Calculated properties

tetragonal PtS, -1.5% (001) biaxial strain by WC → volume 18.1 Å³/atom; vs experimental value: unstrained PtS (P42/mmc): volume = 18.36 Å³/atom (diffraction)
corundum-type V₂O₃, uniaxial strain ∥ [112̄0]: +3%, transverse dimensions constant by r2SCAN → density of states within about 0.2 eV of the Fermi level 0.493 states/eV per atom, spin polarisation near the Fermi level 100 %, largest spin moment on one atom 1.911 μB, energy relative to the unstrained cell 6.858 meV/atom, uniaxial stress, positive in tension 8.167 GPa; vs experimental value: unstrained V2O3 (R-3c): ordered moment = 1.2 μB (for V)
C₁₀H₆Te₂ (P1̄) by rVV10 → volume 12.6 Å³/atom; vs experimental value: volume = 13.11 Å³/atom (298 K, diffraction)
BaSnF₆ (Fm3̄m) by PBEsol → mean electron effective mass 0.73 m_e
Fe₂Pt₅Ni₃ (C2/m) by PBEsol → shortest distance from Ni to its first shell of neighbours 2.578 Å, longest distance from Ni to its first shell of neighbours 2.781 Å
Ba₂PbS₃ (P3̄m1) by r2SCAN → mean electron effective mass 0.40 m_e
Cd₂HfZrN₄ (P2/m), in the Mg₂HfZrN₄ lattice by PBEsol (remark: doubtful) → hole mass (harmonic mean over directions) 0.578 m_e
NaPb₂GaO₄ (I4̄2m) by HSE06 → formation energy -1.33 eV/atom
RbFeGaF6 (P312), +2.4% shear strain between [0001] and [1-100] by PBEsol+DMFT → largest lasting moment of a d shell in the paramagnet 3.925 μB, largest instantaneous moment of a d shell 3.934 μB
MoVTe₄ (P3̄m1), +2% (0001) biaxial strain by PBEsol+DMFT → largest lasting moment of a d shell in the paramagnet 0.844 μB, largest instantaneous moment of a d shell 2.035 μB, mass enhancement of the quasiparticles 1.827
Cr₆InSi (Pm3̄), +2% (001) biaxial strain by LDA → density of states within about 0.2 eV of the Fermi level 0.703 states/eV per atom
Bi2RuAlO6 (R-3), +0.5% biaxial strain in the (0001) plane by PBEsol → volume 11.5 Å³/atom